First-principles data

Q: What does DFT-HSE06 give for Ge2LaMnPd in I-4m2 (under 20 GPa)?
A: The calculated energy band gap is 0.00 eV.

Task: estimate the DFT-PBEsol result for Ba2TaSnO6 in P4/mmm.
Answer: frequency of the lowest Γ-point optical mode (negative values denote imaginary frequencies) -36.31 cm^-1

Q: What does rVV10 give for STe7Ti4 in P3m1?
A: The mass density is 5.643 g/cm3, the mean nearest-neighbour (NN) spacing is 2.763 angstrom, the cell parameter a is 3.751 angstrom, the c-axis lattice parameter is 26.97 angstrom and the average distance from the Ti site to its 6 nearest neighbors is 2.780 angstrom.

Task: estimate the M06 result for Bi4GeTe7 in P-3m1 ((0001) biaxial strain, ε = -1%).
Answer: calculated direct gap Eg,dir 1.738 eV
As measured, unstrained Bi4GeTe7 (P-3m1) has a band gap of 0.21 eV (powder, temperature dependence of resistivity in the intrinsic region).

Q: What does LAK give for alpha-aluminium?
A: The volume per atom is 15.8 Å3/atom.
Experiment gives it a volume of 16.60 Å³/atom (diffraction).

Task: estimate the ωB97X result for As2BaCa2 in P-3m1 (using the BaCa2P2 cell parameters).
Answer: calculated energy band gap 6.26 eV

Task: estimate the BLYP result for Be2H6Ru in Fm-3m (remark: doubtful).
Answer: average electron effective mass 0.76 m0

Task: estimate the PET-OMat-S (machine-learned potential) result for AuCa2P in Fm-3m.
Answer: frequency of the lowest Γ-point optical mode (negative values denote imaginary frequencies) 83.96 cm^-1, average κL at 300 K 1.652 W m⁻¹ K⁻¹ and orientation-averaged phonon thermal conductivity at 300 K for isotopically pure material 1.659 W m⁻¹ K⁻¹